LiNi3AlO5 (No. 8) by r2SCAN+U => maximum on-site magnetic moment 1.66 μB, magnetisation μ0M 0.00 T, energy of the lowest non-ferromagnetic order relative to the ferromagnetic state -64 meV per magnetic atom
Fe3B2 (No. 127) by GGA-PBEsol => maximum on-site magnetic moment 1.79 μB, magnetisation μ0M 1.42 T, absolute spin polarisation at the Fermi level 28 %, energy of the lowest non-ferromagnetic order relative to the ferromagnetic state 68 meV per magnetic atom
Co10Ge3O16 (No. 166) by HSE06 hybrid DFT => maximum on-site magnetic moment 2.64 μB, magnetisation μ0M 0.00 T, energy of the lowest non-ferromagnetic order relative to the ferromagnetic state -29 meV per magnetic atom
Li5Ti3S8 (No. 166) by r2SCAN meta-GGA (remark: the magnetic order is undecided) => maximum on-site magnetic moment 0.28 μB, magnetisation μ0M 0.05 T, absolute spin polarisation at the Fermi level 93 %, energy of the lowest non-ferromagnetic order relative to the ferromagnetic state 1 meV per magnetic atom
SnVO4 (No. 13) by HSE06 hybrid DFT => maximum on-site magnetic moment 0.78 μB, magnetisation μ0M 0.00 T, energy of the lowest non-ferromagnetic order relative to the ferromagnetic state -30 meV per magnetic atom
MgCo2Mn2O8 (No. 44) by r2SCAN+U => maximum on-site magnetic moment 2.65 μB, magnetisation μ0M 0.00 T, energy of the lowest non-ferromagnetic order relative to the ferromagnetic state -1 meV per magnetic atom
Li4Ni3Ti3Sb2O16 (No. 8) by r2SCAN+U => maximum on-site magnetic moment 1.67 μB, magnetisation μ0M 0.00 T, energy of the lowest non-ferromagnetic order relative to the ferromagnetic state -4 meV per magnetic atom
SrNiN (No. 62) by r2SCAN meta-GGA (remark: the magnetic order is undecided) => maximum on-site magnetic moment 0.60 μB, magnetisation μ0M 0.07 T, absolute spin polarisation at the Fermi level 15 %, energy of the lowest non-ferromagnetic order relative to the ferromagnetic state -24 meV per magnetic atom
ScNb2O6 (No. 14) by r2SCAN meta-GGA (remark: the magnetic order is undecided) => maximum on-site magnetic moment 0.22 μB, magnetisation μ0M 0.10 T, absolute spin polarisation at the Fermi level 68 %, energy of the lowest non-ferromagnetic order relative to the ferromagnetic state 3 meV per magnetic atom
SrBiFeTiO6 (No. 146) by r2SCAN+U => maximum on-site magnetic moment 3.97 μB, magnetisation μ0M 0.00 T, energy of the lowest non-ferromagnetic order relative to the ferromagnetic state -13 meV per magnetic atom
CoOs3 (P-6m2) by r2SCAN meta-GGA => maximum on-site magnetic moment 1.72 μB, magnetisation μ0M 0.36 T, absolute spin polarisation at the Fermi level 13 %, energy of the lowest non-ferromagnetic order relative to the ferromagnetic state 23.8 meV per magnetic atom
CuV2S4 (Fd-3m) by r2SCAN meta-GGA => maximum on-site magnetic moment 1.47 μB, magnetisation μ0M 0.29 T, absolute spin polarisation at the Fermi level 99 %, energy of the lowest non-ferromagnetic order relative to the ferromagnetic state 13 meV per magnetic atom
ramsdellite MnO2 (No. 62) by r2SCAN meta-GGA => maximum on-site magnetic moment 2.46 μB, magnetisation μ0M 0.00 T, energy of the lowest non-ferromagnetic order relative to the ferromagnetic state -50 meV per magnetic atom [expt.: MnO2 (P42/mnm): ordered moment 2.34 μB (for Mn)]
ScFe6Ge4 (No. 166) by r2SCAN meta-GGA => maximum on-site magnetic moment 2.71 μB, magnetisation μ0M 0.00 T, absolute spin polarisation at the Fermi level 0.00 %, energy of the lowest non-ferromagnetic order relative to the ferromagnetic state -19.9 meV per magnetic atom
NiSiO3 (C2/c) by r2SCAN+U => maximum on-site magnetic moment 1.73 μB, magnetisation μ0M 0.00 T, energy of the lowest non-ferromagnetic order relative to the ferromagnetic state -1 meV per magnetic atom
Fe2TiO4 (C2/c) by r2SCAN+U => maximum on-site magnetic moment 3.40 μB, magnetisation μ0M 0.00 T, energy of the lowest non-ferromagnetic order relative to the ferromagnetic state -35 meV per magnetic atom [expt.: Fe2TiO4 (phase not stated): ordered moment 4.2 μB (for Fe, 4.2 K); Fe2TiO4 (spinel, Fd-3m): saturation moment per atom 0.0514 μB]
TaMn2B4 (Immm) by r2SCAN meta-GGA => maximum on-site magnetic moment 2.36 μB, magnetisation μ0M 0.878 T, absolute spin polarisation at the Fermi level 19 %, energy of the lowest non-ferromagnetic order relative to the ferromagnetic state 61 meV per magnetic atom
FePd7 (No. 139) by r2SCAN meta-GGA => maximum on-site magnetic moment 3.59 μB, magnetisation μ0M 0.57 T, absolute spin polarisation at the Fermi level 59 %, energy of the lowest non-ferromagnetic order relative to the ferromagnetic state 46 meV per magnetic atom
C15b HfNi5 by r2SCAN meta-GGA => maximum on-site magnetic moment 0.64 μB, magnetisation μ0M 0.24 T, absolute spin polarisation at the Fermi level 59 %, energy of the lowest non-ferromagnetic order relative to the ferromagnetic state 51 meV per magnetic atom
Co2(AsO4)Cl (No. 11) by GGA-PBEsol => maximum on-site magnetic moment 2.34 μB, magnetisation μ0M 0.00 T, energy of the lowest non-ferromagnetic order relative to the ferromagnetic state -41 meV per magnetic atom
MnAl2Si (No. 194) by r2SCAN meta-GGA => maximum on-site magnetic moment 0.81 μB, magnetisation μ0M 0.00 T, absolute spin polarisation at the Fermi level 0.00 %, energy of the lowest non-ferromagnetic order relative to the ferromagnetic state -12 meV per magnetic atom
Cu7Mn11O24 (No. 1) by r2SCAN+U => maximum on-site magnetic moment 3.46 μB, magnetisation μ0M 0.96 T, absolute spin polarisation at the Fermi level 100 %, energy of the lowest non-ferromagnetic order relative to the ferromagnetic state -13 meV per magnetic atom
Bi3Cu2Sb3O14 (R-3m) by r2SCAN meta-GGA (remark: the magnetic order is undecided) => maximum on-site magnetic moment 0.77 μB, magnetisation μ0M 0.08 T, absolute spin polarisation at the Fermi level 100 %, energy of the lowest non-ferromagnetic order relative to the ferromagnetic state 1 meV per magnetic atom
Ba3Fe2Ga2Al2O12 (No. 4) by r2SCAN+U => maximum on-site magnetic moment 3.76 μB, magnetisation μ0M 0.00 T, energy of the lowest non-ferromagnetic order relative to the ferromagnetic state -2 meV per magnetic atom
Y3NiAlTe7 (P63) by r2SCAN meta-GGA => maximum on-site magnetic moment 1.20 μB, magnetisation μ0M 0.00 T, energy of the lowest non-ferromagnetic order relative to the ferromagnetic state -36 meV per magnetic atom
PuNi3-type ThFe3 by r2SCAN meta-GGA => maximum on-site magnetic moment 2.75 μB, magnetisation μ0M 1.16 T, absolute spin polarisation at the Fermi level 45 %, energy of the lowest non-ferromagnetic order relative to the ferromagnetic state 20 meV per magnetic atom [expt.: saturation moment per atom 1.03 μB (PuNi3 type, 0 K)]
CoSeO3·H2O (No. 14) by r2SCAN+U+rVV10 => maximum on-site magnetic moment 2.60 μB, magnetisation μ0M 0.00 T, energy of the lowest non-ferromagnetic order relative to the ferromagnetic state -8 meV per magnetic atom
weberite-type Gd3NbO7 (No. 63) by r2SCAN meta-GGA (remark: the magnetic order is undecided) => maximum on-site magnetic moment 6.88 μB, magnetisation μ0M 0.55 T, energy of the lowest non-ferromagnetic order relative to the ferromagnetic state -2 meV per magnetic atom
Ca2Ce2H9 (I4/mmm) by r2SCAN meta-GGA (remark: the magnetic order is undecided) => maximum on-site magnetic moment 0.90 μB, magnetisation μ0M 0.00 T, absolute spin polarisation at the Fermi level 0.00 %, energy of the lowest non-ferromagnetic order relative to the ferromagnetic state -1 meV per magnetic atom
Ti8Nb (No. 12) by r2SCAN meta-GGA (remark: the magnetic order is undecided) => maximum on-site magnetic moment 0.72 μB, magnetisation μ0M 0.08 T, absolute spin polarisation at the Fermi level 23 %, energy of the lowest non-ferromagnetic order relative to the ferromagnetic state -15 meV per magnetic atom
MnNi3Ge2 (No. 194) by r2SCAN meta-GGA => maximum on-site magnetic moment 3.85 μB, magnetisation μ0M 0.00 T, absolute spin polarisation at the Fermi level 0.00 %, energy of the lowest non-ferromagnetic order relative to the ferromagnetic state -16 meV per magnetic atom
TaFe2 (No. 194) by r2SCAN meta-GGA => maximum on-site magnetic moment 2.55 μB, magnetisation μ0M 1.24 T, absolute spin polarisation at the Fermi level 36 %, energy of the lowest non-ferromagnetic order relative to the ferromagnetic state 43 meV per magnetic atom